{"formula": "tetragonal TiNbNi4Al2", "sg": "P4/mmm, tetragonal", "xc": "PET-OMat-S (machine-learned potential)", "ΔH_f [eV per atom]": -0.5}
{"formula": "orthorhombic RhIrO4", "sg": "Cmmm, orthorhombic", "case": "+0.8% uniaxial strain along [001]", "xc": "DFT (PBEsol)", "average DOS within approximately ±0.2 eV of the Fermi level [states/eV per atom]": 0.507, "total energy per atom referenced to zero strain [meV atom⁻¹]": 0.984, "tension-positive uniaxial stress [GPa]": 3.793}
{"formula": "monoclinic Sc2InAlN4", "sg": "C2/m, monoclinic", "xc": "PET-OMat-S (machine-learned potential)", "shear modulus (VRH average) [GPa]": 111.6, "E_Hill [GPa]": 280.6, "Hill-averaged Poisson ratio": 0.257, "longitudinal sound velocity v_l (polycrystalline) [km/s]": 7.985, "isotropic aggregate V_S [km/s]": 4.564, "Debye temperature from elastic constants [K]": 675.9}
{"formula": "monoclinic Pb2ZrGeN4", "sg": "Cm, monoclinic", "case": "-2% biaxial strain in the (100) plane", "xc": "DFT (PBEsol)", "maximum first-shell N–neighbour separation r_max [angstrom]": 2.310, "ε_⊥ (normal to the (100) plane) [%]": 1.943}
{"formula": "orthorhombic ScBN2", "sg": "Pmmn, orthorhombic", "xc": "DFT-LDA", "average DOS within approximately ±0.2 eV of the Fermi level [states/eV per atom]": 0.166}
{"formula": "MoO3", "case": "freestanding sheet", "xc": "PBE+SOC", "average electron effective mass [mₑ]": 0.57}
{"formula": "orthorhombic NaTlZn2F6", "sg": "Pmm2, orthorhombic", "xc": "DFT (PBEsol)", "a [angstrom]": 4.058, "unit cell dimension b [angstrom]": 8.114, "c-axis length [angstrom]": 4.071, "density [g/cm3]": 5.849, "mean NN distance [angstrom]": 2.146, "shortest bond length from Tl to its first coordination sphere [angstrom]": 2.862}
{"formula": "MgTi2O5", "sg": "Cmc21", "xc": "rigid-ion Morse (force field)", "remark": "doubtful: it relaxed to a cell whose proportions differ from the given one's by over 8%", "structural energy difference relative to the Cmcm form [meV atom⁻¹]": 1.65}
{"formula": "orthorhombic BrF3", "sg": "Cmc21, orthorhombic", "case": "+1% biaxial strain in the (001) plane", "xc": "HSE06@PBE", "computed min. direct gap [eV]": 4.024}
{"formula": "AuAl", "sg": "R-3m", "xc": "DFT (r2SCAN)", "a [angstrom]": 3.098, "c-axis length [angstrom]": 12.12, "density [g/cm3]": 11.07, "mean NN distance [angstrom]": 2.698, "measured": "AuAl (distorted MnP (B31) type, P21/m): density 11 g/cm³ (X-ray density, Guinier X-ray diffraction)"}
{"formula": "orthorhombic Ba2MnVO6", "sg": "Pmm2, orthorhombic", "xc": "DFT (PBE)", "magnetic moment [μB/atom]": 0.4}
{"formula": "rhombohedral NiO", "sg": "R-3m, rhombohedral", "xc": "vdW-DF", "maximum spin magnetic moment on a single atom [μB]": 1.319, "measured": "ordered moment 1.8 μB (NaCl type, rhombohedrally distorted, for Ni)"}
{"formula": "monoclinic NaLiPd6", "sg": "C2/m, monoclinic", "xc": "PET-OMat-S (machine-learned potential)", "remark": "without LO-TO splitting", "highest phonon wavenumber at q = 0 (without LO–TO splitting) [cm-1]": 342}
{"formula": "GaN", "sg": "P63/mmc", "xc": "DFT-LDA", "volume per atom [Å³/atom]": 15, "measured": "GaN (P63mc): volume 11.52 Å³/atom (diffraction)"}
{"formula": "CsCdBr3", "sg": "P63/mmc", "case": "+1% uniaxial strain along [0001]", "xc": "PET-OMAD-S (machine-learned potential)", "volume per atom [Å³/atom]": 34, "measured": "unstrained CsCdBr3 (P63mc): volume 34.87 Å³/atom (293 K, diffraction)"}
{"formula": "bcc Mo", "xc": "DFT (r2SCAN)", "volume per atom [Å³/atom]": 16, "measured": "volume 15.58 Å³/atom (diffraction)"}